| Compound | Symmetry | System | Method | Remark | Atomic volume [A^3/atom] | measured |
|---|---|---|---|---|---|---|
| Hf3Si3N8 | C2 | - | MACE-MPA-0 (machine-learned potential) | - | 12 | - |
| TaNbO5 | P2_1/m, #11 | - | SevenNet-l3i5 (machine-learned potential) | - | 14 | - |
| ordered InSb0.75P0.25 | P-43m, #215 | - | PBE | - | 34 | - |
| wurtzite CdTe | - | - | r2SCAN | - | 35 | CdTe (F-43m): volume 34.01 Å³/atom (diffraction) |
| akimotoite (MgSiO3) | R-3, #148 | ε_biax = +3% in the (0001) plane | rigid-ion Morse (force field) | - | 10 | unstrained MgSiO3 (R-3): volume 8.75 Å³/atom (diffraction) |
| Ir2Si | P6_3/mmc, #194 | under an applied pressure of 5 GPa | MACE-MPA-0 (machine-learned potential) | - | 14 | - |
| ZrW5N6 | C2/m, #12 | - | PBEsol | - | 11 | - |
| TiWSi4 | Amm2, #38 | - | SCAN | - | 14 | - |
| GaPSe4 | I-4 | -2.4% biaxial strain in the (001) plane | PBE | - | 27 | - |
| In6P5As | Pm, #6 | ε_biax = +3% in the (001) plane | GFN1-xTB (tight binding) | - | 28 | - |
| Pt5Ga3 | Cmmm, #65 | under an applied pressure of 15 GPa | PBE | - | 14 | Pt5Ga3 (Cmmm) at ambient pressure: volume 14.74 Å³/atom (diffraction) |
| Cd3MgSe3Te | P3m1, #156 | +1% axial strain in the [11-20] direction | PET-MAD-S 1.6 (machine-learned potential) | - | 30 | - |
| rock-salt ErS | - | - | SevenNet-l3i5 (machine-learned potential) | not the ground state | 20 | volume 20.15 Å³/atom (diffraction) |
| PtTe2 | P-3m1, #164 | - | rev-vdW-DF2 | - | 26 | volume 24.43 Å³/atom (diffraction) |
| Au | - | - | WC | - | 17 | volume 16.88 Å³/atom (293 K, diffraction) |
| Li2NbBiO6 | R3 | - | PBE | - | 12 | - |
| WMo2N3 | P-6m2, #187 | - | PBEsol | - | 10 | - |
| AgMgAuSn | F-43m | - | PW91 | - | 20 | - |
| CoNiCu2 | Pmm2 | -1% uniaxial strain along [100] | MACE-MPA-0 (machine-learned potential) | - | 11 | - |
| ZrTaNbN3 | Imm2, #44 | +0.5% axial strain in the [100] direction | PET-OMat-S (machine-learned potential) | - | 11 | - |
| In8Te3Se3S2 | P3m1, #156 | +1.2% axial strain in the [1-100] direction | PET-OMat-S+D3(BJ) (machine-learned potential) | - | 31 | - |
| low quartz (SiO2) | - | ε_biax = +2.4% in the (0001) plane | PET-OMAD-S+D3(BJ) (machine-learned potential) | - | 13 | unstrained SiO2 (P3221): volume 12.58 Å³/atom (298 K, diffraction) |
| ordered ZnSe0.6Te0.4 | Imm2, #44 | -1% axial strain in the [001] direction | SevenNet-0 (machine-learned potential) | - | 26 | - |
| ZrCd2 | I4/mmm, #139 | - | PBE | - | 22 | - |